{"compound": "orthorhombic Mg₂Co₃Ni₃C₂", "space_group": "Pmmm", "method": "MACE-MPA-0 (machine-learned potential)", "volume [Å³/atom]": 10.9}
{"compound": "cubic VCoSi", "space_group": "F4̄3m", "method": "PBEsol", "volume [Å³/atom]": 12.9, "observed": "VCoSi (Pnma): volume = 12.23 Å³/atom (293 K, diffraction)"}
{"compound": "NbSnS2Se2", "space_group": "P2/m", "system": "-0.8% biaxial strain in the (100) plane", "method": "LDA", "volume [Å³/atom]": 22.0}
{"compound": "rhombohedral Mn₃SnN", "space_group": "R3̄m", "system": "at 8 GPa", "method": "PET-OMat-S (machine-learned potential)", "remark": "doubtful", "volume [Å³/atom]": 11.2}
{"compound": "chalcopyrite AgGaS2", "space_group": "I-42d", "system": "at 4 GPa", "method": "BLYP", "volume [Å³/atom]": 22.1, "observed": "AgGaS2 (I-42d) at ambient pressure: volume = 21.15 Å³/atom (diffraction)"}
{"compound": "HfZr2TiN4", "space_group": "Pmm2", "system": "-1.5% uniaxial strain along [100]", "method": "PET-MAD-S 1.6 (machine-learned potential)", "volume [Å³/atom]": 11.4}
{"compound": "trigonal ZrWN₂", "space_group": "P3m1", "method": "r2SCAN", "volume [Å³/atom]": 11.1}
{"compound": "orthorhombic Rb₃NiCrO₄", "space_group": "Cmcm", "method": "PBE+U", "volume [Å³/atom]": 19.8}
{"compound": "tetragonal BaSr₂Sn₃O₉", "space_group": "P4/mmm", "method": "MACE-MPA-0+D3(BJ) (machine-learned potential)", "volume [Å³/atom]": 13.9}
{"compound": "monoclinic TaW₇", "space_group": "P2/m", "system": "-2.25% uniaxial strain along [001]", "method": "EAM (force field)", "volume [Å³/atom]": 15.9}
{"compound": "monoclinic SrNb₂C₂", "space_group": "P2/m", "system": "-1% biaxial strain in the (010) plane", "method": "SevenNet-l3i5 (machine-learned potential)", "volume [Å³/atom]": 17.7}
{"compound": "2H-stannic sulfide", "system": "+2% uniaxial strain along [1-100]", "method": "PBE+D3(BJ)", "volume [Å³/atom]": 22.7}